{"compound": "indium(III) nitride", "space_group": "#216", "experimental value": "InN (P63mc): volume 15.39 Å³/atom (diffraction)", "method": "PET-OMAD-S (machine-learned potential)", "cell volume per atom [Å³/atom]": 16}
{"compound": "Na4SeSO8", "space_group": "#22", "system": "-3.6% uniaxial deformation along [100]", "method": "GGA-PBEsol", "cell volume per atom [Å³/atom]": 13}
{"compound": "ordered Mo0.4W0.6", "space_group": "#12", "method": "MACE-MPA-0 (machine-learned potential)", "cell volume per atom [Å³/atom]": 16}
{"compound": "CoMnO3", "space_group": "#148", "method": "PBE+U", "cell volume per atom [Å³/atom]": 10}
{"compound": "NbVO4", "space_group": "#65", "method": "GGA-PBEsol", "remark": "not the ground state", "cell volume per atom [Å³/atom]": 11}
{"compound": "GeSi3C4", "space_group": "Pmm2", "method": "GGA-PBEsol", "cell volume per atom [Å³/atom]": 11}
{"compound": "GaAl2N3", "space_group": "#36", "system": "-1.6% (001) biaxial strain", "method": "GGA-PBEsol", "cell volume per atom [Å³/atom]": 11}
{"compound": "wurtzite aluminium phosphide", "space_group": "#186", "method": "GGA-PBE", "cell volume per atom [Å³/atom]": 21}
{"compound": "PdFe", "space_group": "#221", "method": "GGA-PBE", "remark": "not the ground state", "cell volume per atom [Å³/atom]": 14}
{"compound": "rock-salt lanthanum monotelluride", "experimental value": "volume 33.22 Å³/atom (diffraction)", "method": "GGA-PBE", "cell volume per atom [Å³/atom]": 34}
{"compound": "Gd2TiN3", "space_group": "#71", "system": "+2% (100) biaxial strain", "method": "GGA-PBEsol", "cell volume per atom [Å³/atom]": 13}
{"compound": "Mo5B2Si", "space_group": "I4/mcm", "experimental value": "volume 12.46 Å³/atom (diffraction)", "method": "PET-MAD-S 1.6 (machine-learned potential)", "cell volume per atom [Å³/atom]": 13}
{"compound": "ZrWN2", "space_group": "#187", "system": "+1% uniaxial deformation along [0001]", "method": "GGA-PBEsol", "cell volume per atom [Å³/atom]": 11}
{"compound": "HgF", "space_group": "I4/mmm", "experimental value": "volume 18.25 Å³/atom (diffraction)", "method": "r²SCAN+D3(BJ)", "cell volume per atom [Å³/atom]": 18}
{"compound": "SnSi3C2Ge2", "space_group": "#8", "system": "+2% uniaxial deformation along [001]", "method": "GFN1-xTB (tight binding)", "cell volume per atom [Å³/atom]": 17}
{"compound": "WMo7N8", "space_group": "P2/m", "method": "GGA-PBE", "cell volume per atom [Å³/atom]": 10}